Computed values

LiAg2Ge in Fm-3m, #225, in the LiAg2In lattice by MACE-MPA-0 (machine-learned potential) (remark: without LO-TO splitting) => top optical phonon 264 cm-1
CdCrSe2 in R3m, #160, uniaxial [11-20] strain of +2% by DFT-PBEsol => net moment 1.00 μB/atom
LaIn6 in P4/nbm, #125 by MACE-MPA-0 (machine-learned potential) => shear modulus (Hill average) 12.23 GPa, Young's modulus (Hill average) 33.72 GPa, elastic constant C11 67.10 GPa, elastic constant C12 31.34 GPa, elastic constant C13 35.48 GPa, elastic constant C33 81.07 GPa
Cu2PbGeSe4 in I-4, #82 by PET-MAD-S 1.6 (machine-learned potential) => volume 25.4 Å³/atom
FeB in Pnma, -1.5% uniaxial strain along [100] by CHGNet 0.3.0 (machine-learned potential) => energy relative to the unstrained cell 0.742 meV/atom, uniaxial stress, positive in tension -1.677 GPa
Ta2NbW2C5 in R-3m, #166, -3% biaxial strain parallel to (0001) by DFT-PBEsol => strain normal to the (0001) plane 2.498 %
SrAgSF in P4/nmm, #129, uniaxial [001] strain of -2.4% by DFT-PBEsol => mean transverse strain 0.758 %
ordered YAlGe0.75Si0.25 in Amm2, #38 by DFT-PBEsol => lattice constant a 11.43 Å, lattice constant b 4.015 Å, lattice constant c 10.29 Å, density 4.992 g/cm³, mean distance to the nearest neighbour 2.754 Å, shortest distance from Ge to its first shell of neighbours 2.690 Å
Sr2ZrSnO6 in P4/mbm, #127 by RPBE (remark: doubtful: it includes the strain energy of another functional's geometry) => energy of formation -2.66 eV/atom
Ga5AlP6 in P3m1, #156 by r2SCAN+D3(BJ) => mean electron mass 0.33 m_e
CsCl-type ScAg by DFT (LDA) => volume 18.5 Å³/atom; vs experimental value: volume 19.86 Å³/atom (diffraction)
CdSiP2 in R3m, #160, in the PbSiP2 lattice by rev-vdW-DF2 => density of states within about 0.2 eV of the Fermi level 0.462 states/eV per atom, mean Fermi velocity 3.463 10⁵ m/s
HfV3O8 in Pmmm, +4.5% biaxial strain in the (001) plane, other dimensions held by DFT-PBEsol => net moment 0.25 μB/atom
In3Ga2SbN6 in P3m1, #156 by GFN1-xTB (tight binding) => volume 15.4 Å³/atom
ZrSSe, sheet by PET-OMAD-S (machine-learned potential) => energy of formation -1.45 eV/atom
In4SbP3 in P-43m by PET-OMAD-S (machine-learned potential) => shear modulus (Hill average) 27.60 GPa, Young's modulus (Hill average) 71.22 GPa, elastic constant C11 81.08 GPa, elastic constant C12 44.37 GPa, elastic constant C44 36.28 GPa, Poisson's ratio (Hill average) 0.290
LiSbSe2 in Cm, #8 by PET-MAD-S 1.6 (machine-learned potential) => lowest optical phonon at the zone centre (negative if imaginary) -27.09 cm⁻¹
half-Heusler HfCoBi in F-43m by GW (G₀W₀@PBE) (remark: doubtful: the step to a band edge, which was taken from another method's bands, may not hold here) => theoretical smallest direct gap 1.607 eV
FeCoB2 in P21/m, #11, -1% biaxial strain parallel to (100) by PET-OMat-S (machine-learned potential) => volume 7.8 Å³/atom
GeSi3O8 in Immm by rigid-ion Morse (force field) => shear modulus (Hill average) 147.9 GPa, Young's modulus (Hill average) 380.2 GPa
RbSnBr3 in Pm-3m, #221 by DFT-PBE => mean electron mass 0.13 m_e
KYZr2O6 in P4/mmm, #123 by DFT-PBE (remark: doubtful) => hole mass (harmonic mean over directions) 1.329 m_e
tetragonal LaC2 in I4/mmm, at 2 GPa by SevenNet-0 (machine-learned potential) (remark: without LO-TO splitting) => top optical phonon 1671 cm-1
ZnGeN2 in P3m1, #156 by PET-OMAD-S+D3(BJ) (machine-learned potential) => energy of formation -0.20 eV/atom